DFT results

At the GGA-PBE level, VWO5 (No. 107) (external pressure of 9 GPa) shows a lattice parameter along the a axis of 5.082 angstrom, a lattice parameter c of 8.531 angstrom, a density of 4.744 g/cc, an average nearest-neighbor distance of 1.789 angstrom and an average V-site bond length (5 nearest neighbors) of 1.797 angstrom.

At the PBE+D3(BJ) level, GaB7N4P4 (No. 25) (external pressure of 2 GPa) shows a lattice parameter along the a axis of 5.873 angstrom, a lattice parameter b of 6.263 angstrom, a lattice parameter c of 5.109 angstrom, a density of 2.874 g/cc, an average nearest-neighbor distance of 1.593 angstrom and a smallest first-neighbour distance of boron of 1.438 angstrom.

According to GGA-PBE, TiReSi (No. 189) has a lattice parameter along the a axis of 6.811 angstrom, a lattice parameter c of 3.243 angstrom, a density of 10.02 g/cc, an average nearest-neighbor distance of 2.516 angstrom, a smallest first-neighbour distance of titanium of 2.633 angstrom and a longest Ti–X distance (X = first-shell neighbor) of 2.907 angstrom. In experiments on it, a = 6.787, c = 3.223 Å.

At the GGA-PBE level, hcp Re (P63/mmc) shows a lattice parameter along the a axis of 2.774 angstrom, a lattice parameter c of 4.481 angstrom, a density of 20.71 g/cc, an average nearest-neighbor distance of 2.754 angstrom, a smallest first-neighbour distance of rhenium of 2.754 angstrom and a longest Re–X distance (X = first-shell neighbor) of 2.774 angstrom. In the lab, Re (P63/mmc) shows a = 2.76 Å (hexagonal) and a density of 20.8 g/cm³ (298 K).

According to GGA-PBE, Nb2VN3 (No. 8) has a lattice parameter along the a axis of 7.531 angstrom, a lattice parameter b of 2.907 angstrom, a lattice parameter c of 5.743 angstrom, a density of 7.542 g/cc, an average nearest-neighbor distance of 2.150 angstrom and a conventional-cell β of 102.5 degrees.

At the GGA-PBE level, ordered In0.25Ga0.25Al0.5Sb (No. 115) shows a lattice parameter along the a axis of 4.474 angstrom, a lattice parameter c of 12.64 angstrom, a density of 4.761 g/cc, an average nearest-neighbor distance of 2.722 angstrom, a smallest first-neighbour distance of gallium of 2.711 angstrom and a longest Ga–X distance (X = first-shell neighbor) of 2.711 angstrom.

At the LDA level, B4 zinc(II) oxide shows a lattice parameter along the a axis of 3.198 angstrom, a lattice parameter c of 5.167 angstrom, a density of 5.907 g/cc, an average nearest-neighbor distance of 1.950 angstrom, a smallest first-neighbour distance of zinc of 1.950 angstrom and a longest Zn–X distance (X = first-shell neighbor) of 1.956 angstrom. Experimentally, it has a = 3.249, c = 5.206 Å and a density of 5606 kg/m³, or 5.606 g/cm³ (hexagonal, 293 K).

At the PBE+D3(BJ) level, NbMo2ReS8 (No. 187) ((0001)-plane biaxial strain: +0.8%) shows a lattice parameter along the a axis of 3.228 angstrom, a lattice parameter c of 23.68 angstrom, a density of 5.653 g/cc, an average nearest-neighbor distance of 2.417 angstrom, a smallest first-neighbour distance of sulfur of 2.387 angstrom and a longest S–X distance (X = first-shell neighbor) of 2.449 angstrom.

At the GGA-PBE level, InGaS3 (No. 12) ((100)-plane biaxial strain: +1%) shows a lattice parameter along the a axis of 16.55 angstrom, a lattice parameter b of 3.836 angstrom, a lattice parameter c of 7.293 angstrom, a density of 4.119 g/cc, an average nearest-neighbor distance of 2.369 angstrom and a smallest first-neighbour distance of gallium of 2.298 angstrom.

At the GGA-PBE level, TiCr2Ge6 (No. 21) shows a lattice parameter along the a axis of 4.827 angstrom, a lattice parameter b of 8.312 angstrom, a lattice parameter c of 6.672 angstrom, a density of 7.290 g/cc, an average nearest-neighbor distance of 2.591 angstrom and a smallest first-neighbour distance of germanium of 2.566 angstrom.

According to PBE+D3(BJ), Sn3S4Se2 (P-3m1) has a lattice parameter along the a axis of 3.725 angstrom, a lattice parameter c of 17.61 angstrom, a density of 5.042 g/cc and an average nearest-neighbor distance of 2.622 angstrom.

At the GGA-PBEsol level, PdPt2Co3O6 (No. 12) ((001)-plane biaxial strain: -1.2%) shows a lattice parameter along the a axis of 4.807 angstrom, a lattice parameter b of 8.327 angstrom, a lattice parameter c of 6.151 angstrom, a density of 10.75 g/cc, an average nearest-neighbor distance of 1.904 angstrom and a smallest first-neighbour distance of platinum of 1.986 angstrom.

At the GGA-PBEsol level, Nb3V2N5 (No. 38) shows a lattice parameter along the a axis of 2.772 angstrom, a lattice parameter b of 14.27 angstrom, a lattice parameter c of 4.939 angstrom, a density of 7.660 g/cc, an average nearest-neighbor distance of 2.132 angstrom and a smallest first-neighbour distance of niobium of 2.175 angstrom.

According to GGA-PBEsol, GeFe2O4 (Fd-3m) (+0.75% biaxial strain in the (111) plane) has a lattice parameter along the a axis of 8.361 angstrom, a density of 5.646 g/cc, an average nearest-neighbor distance of 1.878 angstrom, a smallest first-neighbour distance of oxygen of 1.790 angstrom and a longest O–X distance (X = first-shell neighbor) of 1.791 angstrom. When unstrained GeFe2O4 (spinel, Fd-3m) is measured, a = 8.411 Å (normal spinel). When unstrained GeFe2O4 (spinel, Fd-3m) is measured, the density is 5.51 g/cm³ (calculated from cell).

At the r²SCAN level, InTe (Fm-3m) (at 0.5 GPa) shows a lattice parameter along the a axis of 6.209 angstrom, a density of 6.726 g/cc, an average nearest-neighbor distance of 3.105 angstrom, a smallest first-neighbour distance of tellurium of 3.105 angstrom, a longest Te–X distance (X = first-shell neighbor) of 3.105 angstrom and a ΔV/V0 of -1.079 %. Measurements on InTe (Fm-3m) at ambient pressure find a = 6.154 Å. Measurements on InTe (I4/mcm) at ambient pressure find a density of 6.29 g/cm³ (298 K).

At the r2SCAN+rVV10 level, PbGe3Se4 (No. 6) shows a lattice parameter along the a axis of 4.531 angstrom, a lattice parameter b of 3.918 angstrom, a lattice parameter c of 11.21 angstrom, a density of 6.184 g/cc, an average nearest-neighbor distance of 2.585 angstrom and a conventional-cell β of 90.05 degrees.

At the GGA-PBEsol level, silicon dioxide (SiO2) (No. 46) (uniaxially strained by -0.75% along [100]) shows a lattice parameter along the a axis of 9.756 angstrom, a lattice parameter b of 8.689 angstrom, a lattice parameter c of 5.157 angstrom, a density of 1.826 g/cc, an average nearest-neighbor distance of 1.615 angstrom and a smallest first-neighbour distance of oxygen of 1.609 angstrom. Measurements on unstrained SiO2 (phase not stated) find a density of 2.65 g/cm³ (crystalline).

At the r²SCAN level, ZrO2 (Pca21) (+1% biaxial strain in the (001) plane) shows a lattice parameter along the a axis of 5.338 angstrom, a lattice parameter b of 5.126 angstrom, a lattice parameter c of 5.071 angstrom, a density of 5.898 g/cc, an average nearest-neighbor distance of 2.077 angstrom and a smallest first-neighbour distance of oxygen of 2.049 angstrom. Measurements on ZrO2 (Pca21) find a = 5.26, b = 5.068, c = 5.077 Å (diffraction, on the paper's own axes). Measurements on unstrained ZrO2 (phase not stated) find a density of 5.68 g/cm³ (powder, 298 K).

At the PBE+D3(BJ) level, TaMoS3Te (No. 156) shows a lattice parameter along the a axis of 3.224 angstrom, a lattice parameter c of 12.70 angstrom, a density of 7.272 g/cc and an average nearest-neighbor distance of 2.499 angstrom.

At the GGA-PBE level, Fe2Pt3Ni3 (No. 65) (uniaxially strained by -3% along [010]) shows a lattice parameter along the a axis of 7.670 angstrom, a lattice parameter b of 7.379 angstrom, a lattice parameter c of 3.691 angstrom, a density of 13.88 g/cc, an average nearest-neighbor distance of 2.585 angstrom and a smallest first-neighbour distance of platinum of 2.610 angstrom.

According to GGA-PBE, La2NP (No. 166) has a lattice parameter along the a axis of 3.986 angstrom, a lattice parameter c of 19.93 angstrom, a density of 5.863 g/cc, an average nearest-neighbor distance of 2.786 angstrom, a smallest first-neighbour distance of phosphorus of 2.956 angstrom and a longest P–X distance (X = first-shell neighbor) of 2.956 angstrom.

According to GGA-PBEsol, GeSiO4 (P321) (+1% uniaxial strain along [0001]) has a lattice parameter along the a axis of 5.083 angstrom, a lattice parameter c of 9.067 angstrom, a density of 2.696 g/cc, an average nearest-neighbor distance of 1.682 angstrom, a smallest first-neighbour distance of silicon of 1.625 angstrom and a longest Si–X distance (X = first-shell neighbor) of 1.630 angstrom.

At the rev-vdW-DF2 level, TaWTe4 (No. 187) ((0001)-plane biaxial strain: -2%) shows a lattice parameter along the a axis of 3.532 angstrom, a lattice parameter c of 14.11 angstrom, a density of 9.532 g/cc, an average nearest-neighbor distance of 2.759 angstrom, a smallest first-neighbour distance of tungsten of 2.737 angstrom and a longest W–X distance (X = first-shell neighbor) of 2.737 angstrom.

According to PBE+D3(BJ), TaMoSSe3 (No. 156) has a lattice parameter along the a axis of 3.321 angstrom, a lattice parameter c of 12.47 angstrom, a density of 7.607 g/cc, an average nearest-neighbor distance of 2.517 angstrom, a smallest first-neighbour distance of tantalum of 2.458 angstrom and a longest Ta–X distance (X = first-shell neighbor) of 2.588 angstrom.